formula & space group & case & experiment & functional & remark & result \\
\hline
AlV$_2$ & I4/mcm & - & - & DFT-LDA & doubtful: it includes the strain energy of another functional's geometry & formation energy 0.10 eV/atom \\
2H beta-GaSe & - & under uniaxial strain of +1% in the [0001] direction, other dimensions fixed & unstrained GaSe (P63/mmc): smallest direct gap 1.97 eV (powder, diffuse reflectance) & HSE06+D3 & - & computed E$_g$^dir 2.009 eV; median energy of optical transitions 5.859 eV; strain energy per atom 0.098 meV per atom; stress along the uniaxial loading direction (positive for tension) 0.200 GPa \\